First-principles data

With r2SCAN+rVV10, we obtain for cubic perovskite potassium calcium trichloride a mean atomic volume of 30.0 A^3/atom. Calculations on Rb2ScInO4 (space group Pmma) with r²SCAN yield a mean atomic volume of 15.1 A^3/atom. Calculations on CuCdSeI (space group P-3m1, #164) with r2SCAN+D4 yield a mean atomic volume of 27.9 A^3/atom. With r²SCAN, we obtain for Ti4ON3 (space group Pm-3m) a mean atomic volume of 9.5 A^3/atom. Calculations on Cs2Au3 (space group Immm, #71) with r2SCAN+rVV10 yield a mean atomic volume of 30.6 A^3/atom. Calculations on KBa2NbS4F2 (space group P-1, #2) with r2SCAN+rVV10 yield a mean atomic volume of 27.1 A^3/atom. Calculations on TiFeRu2 (space group Fm-3m, #225) with r²SCAN yield a mean atomic volume of 13.8 A^3/atom. With r²SCAN, we obtain for double perovskite Ba2InSbO6 a mean atomic volume of 14.2 A^3/atom. Calculations on NaPaKr2Cl6 (space group Fm-3m, #225) with r²SCAN yield a mean atomic volume of 32.2 A^3/atom. With r2SCAN+rVV10, we obtain for Ba2TlN (space group Cmcm, #63) a mean atomic volume of 29.5 A^3/atom. Calculations on Al3PS3 (space group Pm, #6) with optB86b-vdW yield a mean atomic volume of 21.2 A^3/atom. With r²SCAN, we obtain for K2AlHF4 (space group P4/mmm, #123) a mean atomic volume of 15.6 A^3/atom. With r²SCAN, we obtain for NaCa2Pd2 (space group Immm, #71) a mean atomic volume of 23.5 A^3/atom. With r²SCAN, we obtain for NaGaS2 (space group Pna21) a mean atomic volume of 23.1 A^3/atom. Calculations on Sn2TaS2 (space group R-3m, #166) with vdW-DF-cx yield a mean atomic volume of 22.0 A^3/atom. With optB86b-vdW, we obtain for PbHgBr4 (space group C2/m) a mean atomic volume of 32.5 A^3/atom. Calculations on NaPaO3 (space group R-3, #148) with PBEsol yield a mean atomic volume of 15.7 A^3/atom. With r²SCAN, we obtain for RbTl2GaF6 (space group Fm-3m) a mean atomic volume of 18.1 A^3/atom. Calculations on AuCdSb (space group F-43m) with r²SCAN yield a mean atomic volume of 24.0 A^3/atom. With r2SCAN+rVV10, we obtain for CdInGaTe4 (space group I-4, #82) a mean atomic volume of 33.3 A^3/atom. With r²SCAN, we obtain for Y4Sb3 (space group I-43d) a mean atomic volume of 28.1 A^3/atom. Experimentally, it has a volume of 26.47 Å³/atom (diffraction). Calculations on Sc2Rh2IrZn (space group P-3m1) with r²SCAN yield a mean atomic volume of 15.3 A^3/atom. Calculations on indium(II) sulfide (space group I4/mmm, #139) with r²SCAN yield a mean atomic volume of 22.3 A^3/atom. Experimentally, InS (Pnnm) has a volume of 23.29 Å³/atom (diffraction). Calculations on Y2SiI (space group R-3m, #166) with r²SCAN yield a mean atomic volume of 28.6 A^3/atom.